DFT results

NiAs2 (C2/c)
functional: PET-OMAD-S (machine-learned potential)
atomic volume: 17.1 Å³/atom
lab value: NiAs2 (Pnnm): volume 16.29 Å³/atom (diffraction)

Bi3SbSe2Te4 (R3m), +0.75% uniaxial strain along [1-100]
functional: PET-OMat-S+D3(BJ) (machine-learned potential)
atomic volume: 31.6 Å³/atom

Zr8AgAuGa2 (P422)
functional: r2SCAN+SOC
atomic volume: 20.8 Å³/atom

CsLiTeCl6 (P312), at 6 GPa
functional: r2SCAN meta-GGA
atomic volume: 25.6 Å³/atom

NiRh2MgC (P4/mmm, tetragonal)
functional: HISS
atomic volume: 12.0 Å³/atom

GaCl2I (C2/m, monoclinic)
functional: r2SCAN+D3(BJ)
atomic volume: 34.4 Å³/atom

NiFeP (P4/nmm, tetragonal)
functional: DFT (PBEsol)
atomic volume: 11.0 Å³/atom

SnNa2STe2 (P3m1, trigonal)
functional: DFT (PBEsol)
atomic volume: 27.1 Å³/atom

BiTaTi2 (P4/mmm, tetragonal)
functional: r2SCAN meta-GGA
atomic volume: 18.8 Å³/atom

Co3YB2 (P6/mmm, hexagonal), pressure: 10 GPa
functional: HSE06 hybrid DFT
atomic volume: 10.1 Å³/atom
lab value: Co3YB2 (P6/mmm) at ambient pressure: volume 11.11 Å³/atom (diffraction)

YLaGe2 (Amm2, orthorhombic)
functional: DFT (PBEsol)
atomic volume: 24.2 Å³/atom

Hf3Se5Te (P3m1, trigonal)
functional: BEEF-vdW
atomic volume: 28.4 Å³/atom

zinc telluride (P6422, hexagonal), uniaxial strain ε = -0.8% along [1-100]
functional: bond-order (force field)
remark: doubtful: it relaxed to a cell whose proportions differ from the given one's by over 8%
atomic volume: 24.6 Å³/atom
lab value: unstrained ZnTe (F-43m): volume 28.08 Å³/atom (diffraction)

Al2Sc2InYN6 (Cm, monoclinic)
functional: MACE-MPA-0 (machine-learned potential)
atomic volume: 11.3 Å³/atom

MgBa5 (P-62m, hexagonal)
functional: mBEEF
atomic volume: 56.4 Å³/atom

Hf2BiNaO6 (Imm2, orthorhombic), uniaxial strain ε = -1% along [001]
functional: HISS+SOC
atomic volume: 13.1 Å³/atom

HfCo2Si2 (I4/mmm, tetragonal)
functional: DFT (PBEsol)
atomic volume: 13.0 Å³/atom

orthorhombic SiS2 (Ibam)
functional: PET-OMat-S+D3(BJ) (machine-learned potential)
atomic volume: 23.8 Å³/atom
lab value: volume 24.65 Å³/atom (diffraction)

SnHgSe (P3m1, trigonal)
functional: optPBE-vdW
atomic volume: 31.5 Å³/atom

Sn2SeTe (Pmm2, orthorhombic)
functional: SCAN
atomic volume: 30.2 Å³/atom

CdIn2SiAs3P (Cm)
functional: DFT (PBEsol)
atomic volume: 25.1 Å³/atom

GaIn5As6 (P3m1, trigonal)
functional: DFT (PBEsol)
atomic volume: 27.3 Å³/atom

RuIrCaGe2 (I-4m2, tetragonal)
functional: HSE06 hybrid DFT
atomic volume: 17.9 Å³/atom

Ta3TiC2 (Pm)
functional: PET-OMAD-S (machine-learned potential)
atomic volume: 13.4 Å³/atom

rocksalt cadmium(II) oxide
functional: DFT-LDA
atomic volume: 12.7 Å³/atom
lab value: volume 12.95 Å³/atom (diffraction)

CoAs2O6 (P-31m, trigonal)
functional: DFT (PBEsol)
remark: not the ground state
atomic volume: 9.8 Å³/atom

Cd4Hg2SeTe5 (P3m1, trigonal)
functional: r2SCAN meta-GGA
atomic volume: 34.2 Å³/atom

NiPtBaAs2 (I-4m2, tetragonal)
functional: DFT (PBEsol)
atomic volume: 20.6 Å³/atom

HgTa3 (Pm-3n, cubic)
functional: r2SCAN meta-GGA
atomic volume: 18.3 Å³/atom

NbSi5C6 (P3m1, trigonal)
functional: PET-MAD-S 1.6 (machine-learned potential)
atomic volume: 11.0 Å³/atom

rutile titania
functional: N12-SX
atomic volume: 10.3 Å³/atom
lab value: volume 10.39 Å³/atom (300 K, diffraction)

BeOsSi (I4mm)
functional: MACE-MPA-0 (machine-learned potential)
atomic volume: 11.3 Å³/atom